Relaxed structures from a DFT study of Cu on Hf's site in HfO2 (Pca21)

They can include metastable forms and reference structures, such as a clean host or a free molecule. Learned potentials proposed many of the starting structures, and made any amorphous part.

A periodic cell (CuHf31O64, charge +5), relaxed in HSE06 with forces of up to 0.15 eV/Å left:
96
Lattice="10.4923 0 0 5.2462 -10.0601 0 5.2462 0 -10.1175" pbc="T T T"
Cu 10.533 -9.964 -10.108
Hf 15.939 -8.871 -10.098
Hf 10.652 -3.903 -10.098
Hf 15.937 -3.813 -10.098
Hf 8.124 -1.205 -10.087
Hf 13.202 -1.235 -10.053
Hf 18.389 -6.157 -9.983
Hf 13.409 -6.023 -10.031
O 6.609 -0.071 -8.866
O 19.794 -9.953 -8.826
O 14.588 -9.879 -8.832
O 11.802 -5.336 -8.795
O 17.093 -5.182 -8.796
O 9.181 -4.76 -8.816
O 14.501 -4.811 -8.807
O 11.924 -0.151 -8.818
O 16.517 -7.795 -8.356
O 8.79 -7.25 -8.373
O 13.762 -7.233 -8.334
O 11.177 -2.894 -8.316
O 5.947 -2.82 -8.295
O 13.784 -2.176 -8.239
O 8.551 -2.08 -8.227
Hf 18.206 -8.839 -7.558
Hf 13.111 -8.966 -7.516
Hf 15.549 -6.2 -7.507
Hf 7.654 -3.776 -7.547
Hf 12.903 -3.845 -7.51
Hf 5.061 -1.212 -7.483
Hf 10.378 -1.2 -7.534
Hf 10.204 -5.997 -7.45
O 14.374 -9.869 -6.28
O 9.101 -9.845 -6.321
O 6.439 -5.2 -6.297
O 14.293 -4.856 -6.288
O 9.06 -4.794 -6.287
O 6.511 -0.171 -6.338
O 11.731 -0.157 -6.304
O 11.669 -5.159 -6.246
O 12.299 -7.798 -5.999
O 7.135 -7.854 -5.799
O 9.742 -7.19 -5.798
O 14.976 -7.23 -5.773
O 12.387 -2.83 -5.758
O 7.139 -2.841 -5.741
O 4.529 -2.149 -5.725
O 9.799 -2.144 -5.715
Hf 10.673 -8.873 -5.072
Hf 15.916 -8.881 -5.029
Hf 8.026 -6.208 -5.02
Hf 13.235 -6.202 -5.037
Hf 5.402 -3.833 -5.036
Hf 10.665 -3.812 -4.958
Hf 8.034 -1.183 -5.02
Hf 13.278 -1.173 -5.048
O 9.265 -9.852 -3.8
O 14.509 -9.861 -3.76
O 6.642 -5.203 -3.793
O 9.265 -4.859 -3.761
O 14.502 -4.801 -3.784
O 6.634 -0.178 -3.794
O 11.886 -0.207 -3.785
O 11.913 -5.211 -3.736
O 11.261 -7.851 -3.304
O 6.024 -7.883 -3.243
O 8.589 -7.224 -3.234
O 13.891 -7.22 -3.249
O 5.961 -2.875 -3.201
O 11.222 -2.882 -3.163
O 3.32 -2.153 -3.211
O 8.591 -2.177 -3.217
Hf 5.132 -6.14 -2.685
Hf 7.766 -8.96 -2.623
Hf 10.318 -1.184 -2.57
Hf 12.938 -8.881 -2.523
Hf 10.337 -6.19 -2.514
Hf 7.712 -3.851 -2.517
Hf 12.969 -3.862 -2.477
Hf 5.08 -1.186 -2.531
O 1.284 -0.229 -1.262
O 14.382 -9.907 -1.203
O 9.081 -9.845 -1.244
O 6.506 -5.309 -1.24
O 11.701 -5.227 -1.21
O 3.879 -5.077 -1.216
O 9.152 -4.758 -1.237
O 6.479 -0.195 -1.244
O 4.838 -7.303 -0.77
O 12.459 -7.857 -0.731
O 9.673 -7.222 -0.727
O 7.175 -2.944 -0.666
O 4.546 -2.213 -0.719
O 9.826 -2.087 -0.656
O 6.952 -7.795 -0.603
O 1.974 -2.903 -0.644
O 5.769 -7.765 -0.044

A periodic cell (CuHf31O64, charge +5, net moment 2 μB), relaxed in HSE06 with forces of up to 0.23 eV/Å left:
96
Lattice="10.4923 0 0 5.2462 -10.0601 0 5.2462 0 -10.1175" pbc="T T T"
Cu 10.531 -9.936 -10.107
Hf 15.926 -8.871 -10.087
Hf 10.655 -3.882 -10.097
Hf 15.928 -3.821 -10.108
Hf 8.098 -1.207 -10.081
Hf 18.413 -6.167 -9.995
Hf 13.395 -6.044 -10.046
Hf 13.231 -1.247 -10.034
O 6.607 -0.064 -8.867
O 14.582 -9.88 -8.831
O 19.807 -9.942 -8.814
O 11.816 -5.314 -8.794
O 17.109 -5.2 -8.799
O 9.194 -4.768 -8.824
O 14.51 -4.817 -8.814
O 11.928 -0.154 -8.819
O 8.78 -7.244 -8.357
O 16.51 -7.809 -8.347
O 13.768 -7.227 -8.322
O 11.183 -2.881 -8.317
O 5.949 -2.823 -8.3
O 13.801 -2.174 -8.235
O 8.552 -2.086 -8.226
Hf 18.214 -8.849 -7.562
Hf 7.653 -3.786 -7.556
Hf 13.103 -8.96 -7.53
Hf 15.56 -6.195 -7.523
Hf 10.211 -6.006 -7.466
Hf 12.909 -3.837 -7.537
Hf 5.073 -1.205 -7.483
Hf 10.377 -1.193 -7.545
O 14.374 -9.865 -6.289
O 9.102 -9.843 -6.312
O 6.436 -5.202 -6.292
O 11.679 -5.16 -6.254
O 9.067 -4.799 -6.297
O 14.298 -4.837 -6.308
O 6.512 -0.16 -6.33
O 11.735 -0.164 -6.306
O 12.288 -7.791 -6.009
O 7.126 -7.853 -5.801
O 9.747 -7.186 -5.79
O 14.952 -7.226 -5.762
O 7.139 -2.838 -5.752
O 12.394 -2.832 -5.764
O 4.533 -2.14 -5.717
O 9.8 -2.14 -5.719
Hf 10.662 -8.877 -5.064
Hf 13.222 -6.158 -5.125
Hf 15.92 -8.882 -5.048
Hf 8.033 -6.212 -5.021
Hf 5.41 -3.826 -5.035
Hf 10.668 -3.804 -4.966
Hf 8.033 -1.179 -5.039
Hf 13.272 -1.162 -5.048
O 9.246 -9.844 -3.781
O 14.475 -9.825 -3.758
O 6.681 -5.176 -3.789
O 9.294 -4.867 -3.768
O 14.515 -4.85 -3.797
O 6.6 -0.221 -3.793
O 11.87 -0.183 -3.776
O 11.951 -5.245 -3.736
O 11.312 -7.86 -3.295
O 5.924 -7.84 -3.264
O 13.924 -7.264 -3.199
O 8.557 -7.229 -3.221
O 5.945 -2.893 -3.189
O 11.219 -2.888 -3.175
O 3.312 -2.165 -3.223
O 8.582 -2.16 -3.239
Hf 7.733 -8.956 -2.577
Hf 5.213 -6.063 -2.632
Hf 10.307 -1.195 -2.553
Hf 12.89 -9.011 -2.471
Hf 10.333 -6.208 -2.508
Hf 12.973 -3.872 -2.471
Hf 7.734 -3.834 -2.503
Hf 5.049 -1.201 -2.529
O 1.261 -0.242 -1.264
O 9.06 -9.856 -1.243
O 14.361 -9.936 -1.194
O 6.513 -5.247 -1.241
O 11.702 -5.238 -1.22
O 3.867 -5.045 -1.236
O 9.148 -4.788 -1.248
O 6.457 -0.207 -1.238
O 12.468 -7.867 -0.742
O 4.846 -7.268 -0.738
O 9.694 -7.23 -0.726
O 7.175 -2.923 -0.662
O 4.532 -2.208 -0.714
O 9.805 -2.146 -0.69
O 7.012 -7.775 -0.616
O 1.971 -2.909 -0.648
O 5.803 -7.716 0

A periodic cell (CuHf31O64, charge +1), relaxed in HSE06 with forces of up to 0.25 eV/Å left:
96
Lattice="10.4923 0 0 5.2462 -10.0601 0 5.2462 0 -10.1175" pbc="T T T"
Hf 15.88 -8.867 -10.116
Hf 13.32 -6.057 -10.07
Hf 10.65 -3.853 -10.093
Hf 15.878 -3.796 -10.085
Hf 13.27 -1.128 -10.1
Hf 18.359 -6.148 -10.006
Cu 11.054 -9.079 -9.81
O 14.504 -9.852 -8.869
O 11.847 -0.174 -8.853
O 19.702 -9.92 -8.83
O 11.866 -5.228 -8.828
O 17.101 -5.168 -8.798
O 9.236 -4.818 -8.839
O 14.508 -4.822 -8.823
O 6.639 -0.235 -8.806
O 16.481 -7.825 -8.375
O 8.626 -7.213 -8.395
O 11.224 -7.969 -8.281
O 13.818 -7.192 -8.336
O 11.174 -2.867 -8.305
O 5.942 -2.835 -8.278
O 13.793 -2.205 -8.279
O 8.558 -2.133 -8.307
Hf 18.228 -8.91 -7.634
Hf 10.301 -6.212 -7.584
Hf 5.002 -1.16 -7.576
Hf 10.32 -1.166 -7.587
Hf 12.976 -8.867 -7.535
Hf 15.553 -6.205 -7.547
Hf 7.694 -3.809 -7.541
Hf 12.909 -3.849 -7.533
O 9.072 -9.87 -6.299
O 14.349 -9.883 -6.335
O 6.436 -5.205 -6.305
O 11.677 -5.229 -6.285
O 9.066 -4.868 -6.322
O 14.303 -4.853 -6.292
O 6.463 -0.188 -6.323
O 11.724 -0.208 -6.321
O 7.156 -7.878 -5.86
O 12.414 -7.891 -5.76
O 9.773 -7.223 -5.818
O 15.002 -7.22 -5.8
O 4.508 -2.166 -5.761
O 9.771 -2.19 -5.801
O 7.156 -2.857 -5.75
O 12.387 -2.873 -5.747
Hf 10.653 -8.894 -5.059
Hf 15.918 -8.894 -5.092
Hf 8.027 -6.228 -5.069
Hf 5.402 -3.834 -5.054
Hf 8.044 -1.162 -5.053
Hf 13.272 -6.204 -5.013
Hf 10.64 -3.846 -5.012
Hf 13.268 -1.19 -5.043
O 9.26 -9.88 -3.794
O 14.528 -9.858 -3.831
O 6.655 -5.206 -3.791
O 9.265 -4.859 -3.782
O 14.535 -4.829 -3.769
O 6.637 -0.201 -3.794
O 11.882 -0.211 -3.754
O 11.909 -5.221 -3.75
O 6.018 -7.854 -3.389
O 11.196 -7.868 -3.269
O 8.593 -7.229 -3.297
O 5.946 -2.85 -3.251
O 8.599 -2.174 -3.275
O 13.897 -7.213 -3.206
O 11.195 -2.87 -3.194
O 3.31 -2.183 -3.23
Hf 7.697 -8.914 -2.603
Hf 5.166 -6.182 -2.62
Hf 12.94 -8.897 -2.542
Hf 10.302 -6.205 -2.529
Hf 12.929 -3.868 -2.489
Hf 7.69 -3.811 -2.519
Hf 5.065 -1.171 -2.531
Hf 10.275 -1.123 -2.469
O 14.168 -9.995 -1.371
O 9.021 -9.865 -1.27
O 6.441 -5.158 -1.266
O 6.365 -0.144 -1.256
O 11.64 -5.206 -1.216
O 3.838 -5.131 -1.225
O 9.075 -4.79 -1.247
O 1.191 -0.086 -1.161
O 7.036 -7.624 -0.94
O 5.602 -7.608 -0.774
O 9.67 -7.22 -0.753
O 4.49 -2.221 -0.754
O 12.463 -7.856 -0.735
O 1.928 -2.888 -0.688
O 7.139 -2.833 -0.717
O 9.785 -2.146 -0.69
Hf 2.801 -1.185 -0.007

A periodic cell (CuHf31O64, charge +3, net moment 2 μB), relaxed in HSE06 with forces of up to 0.24 eV/Å left:
96
Lattice="10.4923 0 0 5.2462 -10.0601 0 5.2462 0 -10.1175" pbc="T T T"
Hf 15.927 -8.876 -10.104
Hf 13.378 -6.045 -10.054
Hf 10.652 -3.885 -10.113
Hf 15.924 -3.809 -10.096
Hf 8.079 -1.166 -10.087
Hf 13.231 -1.201 -10.072
Hf 18.417 -6.157 -10.002
O 14.59 -9.882 -8.832
O 19.727 -9.92 -8.785
O 11.809 -5.329 -8.798
O 17.107 -5.198 -8.801
O 9.191 -4.761 -8.822
O 14.499 -4.825 -8.811
O 11.895 -0.177 -8.836
O 6.666 -0.062 -8.805
O 16.513 -7.82 -8.339
O 8.773 -7.232 -8.345
O 13.754 -7.238 -8.331
O 11.178 -2.907 -8.307
O 5.94 -2.821 -8.279
O 13.794 -2.188 -8.245
O 8.558 -2.099 -8.229
Hf 18.224 -8.884 -7.59
Hf 7.65 -3.779 -7.555
Hf 10.373 -1.205 -7.555
Hf 13.102 -8.981 -7.521
Hf 15.547 -6.21 -7.524
Hf 10.206 -5.996 -7.455
Hf 12.915 -3.848 -7.522
Hf 5.054 -1.164 -7.518
O 14.382 -9.887 -6.296
O 9.111 -9.836 -6.285
O 6.428 -5.208 -6.302
O 14.29 -4.864 -6.29
O 9.053 -4.804 -6.292
O 6.504 -0.178 -6.299
O 11.746 -0.174 -6.327
O 11.668 -5.163 -6.243
O 12.307 -7.81 -5.976
O 7.153 -7.869 -5.796
O 9.759 -7.182 -5.785
O 14.981 -7.235 -5.78
O 12.402 -2.84 -5.75
O 7.155 -2.856 -5.734
O 9.807 -2.154 -5.725
O 4.54 -2.149 -5.743
Hf 10.671 -8.876 -5.048
Hf 15.934 -8.889 -5.046
Hf 8.026 -6.229 -5.012
Hf 13.241 -6.21 -5.028
Hf 5.404 -3.835 -5.046
Hf 10.671 -3.81 -4.951
Hf 8.042 -1.183 -5.019
Hf 13.293 -1.172 -5.048
O 9.261 -9.857 -3.773
O 14.52 -9.859 -3.792
O 6.645 -5.203 -3.795
O 9.271 -4.86 -3.765
O 14.516 -4.811 -3.788
O 6.645 -0.18 -3.779
O 11.884 -0.201 -3.816
O 11.92 -5.209 -3.733
O 6.003 -7.885 -3.255
O 11.244 -7.851 -3.291
O 8.571 -7.218 -3.213
O 13.879 -7.211 -3.237
O 5.955 -2.864 -3.214
O 11.217 -2.878 -3.158
O 3.32 -2.16 -3.216
O 8.593 -2.182 -3.234
Hf 5.142 -6.146 -2.659
Hf 7.719 -8.975 -2.586
Hf 12.963 -8.895 -2.515
Hf 10.328 -6.201 -2.511
Hf 12.971 -3.863 -2.464
Hf 7.704 -3.847 -2.515
Hf 5.076 -1.175 -2.513
Hf 10.313 -1.166 -2.541
O 14.285 -9.95 -1.276
O 6.495 -5.246 -1.259
O 1.329 -0.28 -1.311
O 9.089 -9.83 -1.23
O 11.694 -5.228 -1.21
O 3.864 -5.03 -1.231
O 9.133 -4.766 -1.24
O 6.445 -0.18 -1.243
O 12.472 -7.863 -0.713
O 4.843 -7.231 -0.726
O 9.698 -7.205 -0.714
O 7.165 -2.904 -0.677
O 4.531 -2.201 -0.714
O 9.825 -2.112 -0.655
O 7.018 -7.788 -0.638
O 1.977 -2.916 -0.621
Cu 5.287 -9.868 -0.006
O 5.792 -7.802 -0.036

A periodic cell (CuHf31O64, charge +4, net moment 1 μB), relaxed in DD-RSH-CAM with forces of up to 0.23 eV/Å left:
96
Lattice="10.4923 0 0 5.2462 -10.0601 0 5.2462 0 -10.1175" pbc="T T T"
Cu 10.535 -9.947 -10.108
Hf 15.933 -8.869 -10.091
Hf 10.651 -3.892 -10.098
Hf 15.915 -3.812 -10.096
Hf 8.106 -1.203 -10.085
Hf 18.389 -6.15 -9.983
Hf 13.387 -6.044 -10.042
Hf 13.217 -1.232 -10.05
O 6.613 -0.067 -8.874
O 19.812 -9.963 -8.826
O 14.592 -9.888 -8.825
O 11.818 -5.309 -8.79
O 17.104 -5.177 -8.791
O 9.191 -4.768 -8.816
O 14.51 -4.833 -8.803
O 11.934 -0.143 -8.816
O 16.518 -7.793 -8.362
O 8.778 -7.246 -8.372
O 13.76 -7.245 -8.334
O 11.189 -2.878 -8.325
O 5.952 -2.813 -8.305
O 13.795 -2.194 -8.254
O 8.559 -2.096 -8.243
Hf 18.21 -8.842 -7.558
Hf 13.105 -8.972 -7.517
Hf 15.546 -6.204 -7.504
Hf 10.199 -5.996 -7.451
Hf 7.651 -3.776 -7.545
Hf 12.906 -3.848 -7.51
Hf 5.058 -1.209 -7.482
Hf 10.375 -1.203 -7.532
O 9.085 -9.858 -6.312
O 14.357 -9.885 -6.278
O 6.415 -5.184 -6.294
O 14.27 -4.875 -6.283
O 9.039 -4.817 -6.287
O 6.492 -0.158 -6.332
O 11.715 -0.147 -6.298
O 11.651 -5.151 -6.24
O 12.296 -7.801 -5.996
O 7.125 -7.845 -5.818
O 9.737 -7.2 -5.809
O 14.968 -7.242 -5.782
O 7.125 -2.823 -5.763
O 12.372 -2.817 -5.773
O 4.508 -2.162 -5.743
O 9.783 -2.163 -5.738
Hf 10.664 -8.872 -5.055
Hf 15.916 -8.875 -5.017
Hf 8.024 -6.223 -5.006
Hf 13.234 -6.218 -5.022
Hf 5.4 -3.825 -5.033
Hf 8.032 -1.186 -5.011
Hf 13.273 -1.171 -5.036
Hf 10.662 -3.809 -4.949
O 9.266 -9.861 -3.782
O 14.52 -9.873 -3.758
O 6.654 -5.188 -3.793
O 9.277 -4.872 -3.761
O 14.521 -4.818 -3.787
O 6.646 -0.165 -3.788
O 11.896 -0.189 -3.775
O 11.926 -5.203 -3.732
O 6.028 -7.859 -3.264
O 11.277 -7.842 -3.313
O 8.597 -7.235 -3.242
O 13.906 -7.225 -3.24
O 5.973 -2.853 -3.228
O 11.239 -2.87 -3.183
O 3.333 -2.17 -3.227
O 8.6 -2.192 -3.241
Hf 5.149 -6.129 -2.669
Hf 7.737 -8.947 -2.58
Hf 12.955 -8.88 -2.51
Hf 10.337 -6.204 -2.504
Hf 12.98 -3.87 -2.463
Hf 7.706 -3.848 -2.5
Hf 5.08 -1.181 -2.517
Hf 10.311 -1.197 -2.546
O 6.484 -5.25 -1.251
O 1.258 -0.239 -1.261
O 9.074 -9.867 -1.24
O 14.373 -9.928 -1.197
O 11.687 -5.216 -1.207
O 3.861 -5.07 -1.218
O 9.129 -4.787 -1.238
O 6.466 -0.175 -1.243
O 12.47 -7.851 -0.734
O 4.892 -7.288 -0.731
O 9.695 -7.225 -0.73
O 1.958 -2.897 -0.653
O 7.155 -2.908 -0.684
O 4.526 -2.224 -0.733
O 9.799 -2.138 -0.681
O 7.051 -7.776 -0.644
O 5.841 -7.749 -0.031

A periodic cell (CuHf31O64, charge +3), relaxed in DD-RSH-CAM with forces of up to 0.12 eV/Å left:
96
Lattice="10.4923 0 0 5.2462 -10.0601 0 5.2462 0 -10.1175" pbc="T T T"
Cu 10.533 -9.857 -10.107
Hf 15.928 -8.868 -10.089
Hf 13.334 -6.08 -10.055
Hf 10.654 -3.874 -10.101
Hf 15.925 -3.842 -10.097
Hf 8.091 -1.198 -10.085
Hf 18.496 -6.177 -10.029
Hf 13.231 -1.23 -10.045
O 6.605 -0.067 -8.864
O 19.815 -9.951 -8.818
O 14.582 -9.892 -8.818
O 11.843 -5.266 -8.78
O 17.154 -5.209 -8.816
O 14.523 -4.853 -8.811
O 9.229 -4.779 -8.811
O 11.934 -0.151 -8.815
O 16.493 -7.828 -8.335
O 13.734 -7.255 -8.342
O 8.765 -7.243 -8.342
O 11.2 -2.861 -8.32
O 5.953 -2.831 -8.302
O 13.808 -2.197 -8.257
O 8.559 -2.112 -8.252
Hf 18.214 -8.853 -7.559
Hf 7.653 -3.8 -7.555
Hf 13.092 -8.976 -7.515
Hf 15.552 -6.207 -7.527
Hf 10.222 -6.017 -7.459
Hf 12.919 -3.852 -7.512
Hf 5.06 -1.216 -7.486
Hf 10.373 -1.201 -7.532
O 9.086 -9.868 -6.306
O 14.348 -9.894 -6.274
O 6.416 -5.197 -6.298
O 14.281 -4.878 -6.285
O 9.044 -4.836 -6.297
O 6.485 -0.168 -6.322
O 11.713 -0.155 -6.293
O 11.659 -5.155 -6.246
O 12.295 -7.805 -5.991
O 7.133 -7.852 -5.82
O 14.962 -7.258 -5.808
O 9.744 -7.203 -5.798
O 7.134 -2.839 -5.763
O 12.384 -2.821 -5.766
O 4.516 -2.174 -5.74
O 9.78 -2.173 -5.746
Hf 10.663 -8.874 -5.042
Hf 15.917 -8.879 -5.02
Hf 8.023 -6.229 -4.997
Hf 13.247 -6.217 -5.023
Hf 5.402 -3.845 -5.019
Hf 10.667 -3.816 -4.958
Hf 8.032 -1.194 -5.004
Hf 13.28 -1.168 -5.024
O 9.275 -9.86 -3.774
O 6.663 -5.192 -3.776
O 9.285 -4.87 -3.764
O 14.527 -4.839 -3.78
O 6.659 -0.158 -3.782
O 11.902 -0.186 -3.763
O 14.53 -9.875 -3.749
O 11.926 -5.202 -3.743
O 6.03 -7.847 -3.308
O 11.274 -7.848 -3.3
O 13.883 -7.222 -3.252
O 8.598 -7.235 -3.238
O 11.23 -2.864 -3.2
O 5.977 -2.842 -3.232
O 3.342 -2.171 -3.228
O 8.601 -2.191 -3.241
Hf 5.141 -6.161 -2.599
Hf 7.703 -8.927 -2.545
Hf 12.972 -8.876 -2.491
Hf 10.338 -6.207 -2.498
Hf 7.71 -3.852 -2.495
Hf 12.977 -3.864 -2.474
Hf 5.081 -1.168 -2.508
Hf 10.316 -1.202 -2.532
O 1.242 -0.224 -1.253
O 9.065 -9.865 -1.232
O 14.364 -9.947 -1.187
O 6.485 -5.201 -1.247
O 11.704 -5.223 -1.22
O 3.845 -4.943 -1.234
O 9.119 -4.81 -1.236
O 6.465 -0.168 -1.24
O 4.757 -7.224 -0.784
O 12.452 -7.854 -0.722
O 7.027 -7.738 -0.727
O 9.703 -7.229 -0.728
O 1.944 -2.876 -0.669
O 7.152 -2.881 -0.693
O 4.534 -2.191 -0.714
O 9.796 -2.166 -0.684
O 5.809 -7.732 -0.024

A periodic cell (CuHf31O64, charge +2, net moment 1 μB), relaxed in DD-RSH-CAM with forces of up to 0.26 eV/Å left:
96
Lattice="10.4923 0 0 5.2462 -10.0601 0 5.2462 0 -10.1175" pbc="T T T"
Hf 15.875 -8.865 -10.098
Hf 13.31 -6.077 -10.073
Hf 10.64 -3.882 -10.086
Hf 15.883 -3.807 -10.106
Hf 8.088 -1.233 -10.075
Hf 18.362 -6.161 -10.005
Cu 10.865 -9.006 -9.795
O 14.525 -9.883 -8.858
O 6.63 -0.248 -8.873
O 19.675 -10.019 -8.787
O 11.883 -5.203 -8.829
O 17.098 -5.185 -8.805
O 9.241 -4.861 -8.837
O 14.489 -4.795 -8.832
O 11.875 -0.148 -8.829
O 16.466 -7.81 -8.369
O 8.639 -7.285 -8.427
O 13.837 -7.2 -8.363
O 5.947 -2.864 -8.293
O 11.211 -2.834 -8.336
O 8.602 -2.177 -8.293
O 13.823 -2.078 -8.295
O 11.217 -7.931 -8.209
Hf 12.956 -8.857 -7.563
Hf 18.162 -8.862 -7.551
Hf 10.325 -6.223 -7.572
Hf 10.33 -1.164 -7.55
Hf 15.536 -6.179 -7.546
Hf 7.699 -3.834 -7.541
Hf 12.907 -3.819 -7.533
Hf 5.127 -1.224 -7.501
O 9.072 -9.872 -6.306
O 14.323 -9.88 -6.332
O 6.437 -5.192 -6.304
O 11.689 -5.187 -6.308
O 9.064 -4.853 -6.316
O 14.299 -4.844 -6.299
O 6.471 -0.164 -6.318
O 11.693 -0.168 -6.26
O 12.42 -7.873 -5.762
O 7.132 -7.847 -5.847
O 9.761 -7.204 -5.813
O 15.003 -7.21 -5.807
O 7.124 -2.822 -5.8
O 12.379 -2.824 -5.782
O 4.508 -2.175 -5.761
O 9.768 -2.183 -5.78
Hf 10.661 -8.864 -5.061
Hf 8.034 -6.196 -5.072
Hf 8.032 -1.155 -5.057
Hf 15.883 -8.859 -5.045
Hf 13.279 -6.199 -5.012
Hf 5.401 -3.841 -5.037
Hf 10.652 -3.839 -5.016
Hf 13.273 -1.171 -5.025
O 9.274 -9.865 -3.79
O 14.525 -9.876 -3.814
O 6.661 -5.203 -3.791
O 11.92 -5.212 -3.758
O 9.277 -4.851 -3.784
O 14.54 -4.839 -3.766
O 6.644 -0.185 -3.789
O 11.911 -0.201 -3.661
O 6.058 -7.838 -3.392
O 11.215 -7.856 -3.276
O 8.625 -7.214 -3.333
O 5.964 -2.842 -3.267
O 3.33 -2.2 -3.257
O 8.581 -2.19 -3.289
O 13.918 -7.236 -3.225
O 11.21 -2.872 -3.209
Hf 7.767 -8.838 -2.604
Hf 5.173 -6.192 -2.599
Hf 12.938 -8.885 -2.532
Hf 10.321 -6.192 -2.533
Hf 12.951 -3.873 -2.485
Hf 7.687 -3.838 -2.52
Hf 5.057 -1.186 -2.532
Hf 10.227 -1.19 -2.513
O 14.2 -9.973 -1.318
O 8.993 -9.893 -1.258
O 6.454 -5.147 -1.272
O 9.078 -4.819 -1.253
O 11.643 -5.212 -1.224
O 3.83 -5.133 -1.225
O 1.232 -0.264 -1.22
O 6.362 -0.154 -1.246
O 6.979 -7.657 -0.916
O 5.544 -7.529 -0.847
O 9.642 -7.258 -0.79
O 4.504 -2.254 -0.774
O 12.445 -7.854 -0.745
O 1.938 -2.914 -0.676
O 7.127 -2.842 -0.74
O 9.749 -2.173 -0.724
Hf 7.956 -1.164 -0.045

A periodic cell (CuHf31O64, charge +1, net moment 2 μB), relaxed in DD-RSH-CAM with forces of up to 0.27 eV/Å left:
96
Lattice="10.4923 0 0 5.2462 -10.0601 0 5.2462 0 -10.1175" pbc="T T T"
Hf 15.894 -8.869 -10.105
Hf 13.305 -6.081 -10.063
Hf 10.65 -3.857 -10.099
Hf 15.885 -3.813 -10.095
Hf 18.372 -6.143 -10.01
Cu 10.893 -9.055 -9.746
O 14.562 -9.88 -8.864
O 19.879 -9.885 -8.926
O 11.942 -0.133 -8.856
O 11.878 -5.205 -8.824
O 17.112 -5.169 -8.802
O 9.253 -4.828 -8.839
O 14.501 -4.828 -8.834
O 6.715 -0.198 -8.789
O 16.484 -7.812 -8.372
O 8.63 -7.212 -8.395
O 13.821 -7.202 -8.341
O 5.959 -2.836 -8.303
O 11.209 -2.836 -8.345
O 8.584 -2.16 -8.316
O 13.823 -2.151 -8.289
O 11.21 -7.936 -8.223
Hf 18.228 -8.865 -7.609
Hf 10.311 -6.203 -7.562
Hf 5.08 -1.171 -7.57
Hf 10.331 -1.173 -7.581
Hf 12.977 -8.862 -7.522
Hf 15.549 -6.198 -7.542
Hf 7.705 -3.812 -7.539
Hf 12.923 -3.822 -7.541
O 9.077 -9.877 -6.349
O 14.342 -9.893 -6.33
O 6.427 -5.196 -6.301
O 11.677 -5.2 -6.29
O 9.052 -4.874 -6.311
O 14.296 -4.85 -6.301
O 6.461 -0.176 -6.299
O 11.713 -0.181 -6.334
O 7.146 -7.864 -5.864
O 9.758 -7.221 -5.793
O 14.998 -7.221 -5.807
O 7.145 -2.841 -5.773
O 12.378 -2.846 -5.777
O 4.516 -2.17 -5.781
O 9.768 -2.201 -5.817
O 12.409 -7.88 -5.745
Hf 15.908 -8.895 -5.084
Hf 13.278 -1.18 -5.066
Hf 10.657 -8.886 -5.048
Hf 8.024 -6.228 -5.043
Hf 13.272 -6.198 -5.009
Hf 5.402 -3.83 -5.048
Hf 10.645 -3.843 -5.004
Hf 8.048 -1.167 -5.041
O 9.25 -9.879 -3.801
O 14.537 -9.871 -3.829
O 6.654 -5.197 -3.788
O 11.914 -5.214 -3.752
O 9.276 -4.878 -3.78
O 14.537 -4.835 -3.777
O 6.642 -0.194 -3.786
O 11.891 -0.195 -3.797
O 6.02 -7.855 -3.373
O 11.19 -7.869 -3.263
O 5.956 -2.841 -3.259
O 3.318 -2.191 -3.264
O 8.608 -2.2 -3.297
O 8.558 -7.232 -3.247
O 13.896 -7.219 -3.218
O 11.209 -2.863 -3.213
Hf 7.66 -8.948 -2.569
Hf 5.158 -6.187 -2.61
Hf 12.938 -8.896 -2.537
Hf 10.289 -6.221 -2.516
Hf 12.935 -3.862 -2.493
Hf 7.698 -3.819 -2.521
Hf 5.056 -1.175 -2.528
Hf 10.299 -1.13 -2.47
O 14.156 -10.022 -1.383
O 9.014 -9.868 -1.26
O 6.46 -5.181 -1.264
O 6.357 -0.144 -1.254
O 11.638 -5.215 -1.22
O 3.833 -5.109 -1.233
O 9.067 -4.816 -1.247
O 1.195 -0.159 -1.211
O 5.415 -7.536 -0.788
O 4.486 -2.236 -0.775
O 12.466 -7.846 -0.742
O 6.852 -7.737 -0.739
O 9.646 -7.243 -0.743
O 1.928 -2.9 -0.695
O 7.136 -2.832 -0.741
O 9.774 -2.181 -0.717
Hf 2.783 -1.183 -0.003
Hf 8.031 -1.158 -0.004
